[r²SCANh] Hg2Mg4SeTe5 [P3m1]: calculated min. direct gap = 0.751 eV
[GGA-PBEsol] CsKLi2ZrSe4 [P2]: calculated min. direct gap = 2.396 eV
[r²SCAN+D3(BJ)] As2Se3 [C2/m]: calculated min. direct gap = 0.819 eV; vs expt.: As2Se3 (phase not stated): smallest direct gap = 2.2 eV (single crystal, optical absorption and photoconduction)
[HSE] Sc2C3N6 [C2/m]: calculated min. direct gap = 3.332 eV
[HSE] Sr4P2HBr [R-3m]: calculated min. direct gap = 2.397 eV, mh* (harmonic average over directions) = 0.956 m_0
[sX-LDA] Al4In2P3Sb3 [P3m1], on the lattice of In2Ga4P3Sb3: calculated min. direct gap = 0.668 eV
[GW (G₀W₀@r²SCAN)] Ga2Se3 [I4_1md]: calculated min. direct gap = 3.206 eV; vs expt.: Ga2Se3 (α, sphalerite, F-43m): smallest direct gap = 2.1 eV
[GGA-PBEsol] IrNaS2 [P-3m1]: calculated min. direct gap = 1.191 eV
[QSGW] SnSi3 [R3m], +1.6% biaxial strain in the (0001) plane: calculated min. direct gap = 1.006 eV
[r²SCAN] Au2BaSiTe3Se [P1], -0.8% uniaxial strain along [100]: calculated min. direct gap = 0.788 eV
[HSE] SnSSe [I2_12_12_1]: calculated min. direct gap = 2.580 eV
[HSEsol] SbNbO4 [Cmc2_1]: calculated min. direct gap = 3.510 eV; vs expt.: SbNbO4 (Pna21): band gap = 3.1 eV (powder)
[r²SCAN] trigonal Cs3Sb2Cl9 [P-3m1]: calculated min. direct gap = 2.633 eV; vs expt.: Cs3Sb2Cl9 (orthorhombic beta phase, Pnma): optical gap = 2.86 eV (UV-vis absorption)
[GGA-PBEsol] TiIn2O5 [Cmcm]: calculated min. direct gap = 2.845 eV
[HISS] VAlO4 [F-43m]: calculated min. direct gap = 6.031 eV
[GGA-PBEsol] AgLuSSe [R-3m], +3% biaxial strain in the (11-20) plane, other dimensions held: calculated min. direct gap = 1.239 eV
[optB88-vdW] cubic MgO2, -4.5% biaxial strain in the (001) plane: calculated min. direct gap = 3.958 eV; vs expt.: MgO2 (Pa-3): optical gap = 4.41 eV (nanostructure, UV-Vis absorption)
[HSE] zinc-blende AlP [F-43m], +4.5% shear strain between [110] and [001]: calculated min. direct gap = 3.840 eV; vs expt.: unstrained AlP (F-43m): smallest direct gap = 3.62 eV (experimental value from Madelung's handbook)
[mTASK] Al3InP2As2 [P-4m2], +2% uniaxial strain along [110]: calculated min. direct gap = 2.418 eV
[CAM-B3LYP] CuRbTe [P-6m2], on the lattice of KCuTe: calculated min. direct gap = 4.543 eV
[HSE] Rh2SrP2 [P3_221]: calculated min. direct gap = 0.616 eV
[HSE06+D3(BJ)] InGaO3 [Cmc21], +0.75% uniaxial strain along [100]: calculated min. direct gap = 3.454 eV, ΔE vs. the undeformed cell = 0.447 meV atom⁻¹, tension-positive uniaxial stress = 1.551 GPa; vs expt.: unstrained InGaO3 (β-Ga2O3 type, C2/m): band gap = 3.3 eV (approximate)
[DD-RSH-CAM] In4P3As [P3m1], +0.8% uniaxial strain along [0001]: calculated min. direct gap = 1.000 eV
[HSE] Re4S4Te3Se [R3m], +1% biaxial strain in the (0001) plane: calculated min. direct gap = 1.049 eV, ΔE vs. the undeformed cell = 2.264 meV atom⁻¹, mean in-plane stress (negative in compression) = 1.868 GPa
[r²SCAN] Li2TlAsSe4 [I-42m], on the lattice of Li2TlAsS4: calculated min. direct gap = 0.966 eV
[HSE] LaRbO2 [R-3m]: calculated min. direct gap = 4.839 eV
[HSE] CuCNSe [R3m], on the lattice of CuCNS: calculated min. direct gap = 3.314 eV
[HSE] Pb2Sb2O7 [C2/m], on the lattice of Ca2Sb2O7: calculated min. direct gap = 2.378 eV
[GGA-PBEsol] Ga2InAlS4Se2 [P1], +0.8% uniaxial strain along [010]: calculated min. direct gap = 0.714 eV
[evGW0@r²SCAN] Rh4S3OCl4 [P3m1]: calculated min. direct gap = 2.057 eV
[ωB97X] SrAl2Te4 [I422], -1.5% biaxial strain in the (001) plane: calculated min. direct gap = 6.590 eV
[DFT-LDA] B5N4As [I-4], on the lattice of B5N4P: calculated min. direct gap = 3.387 eV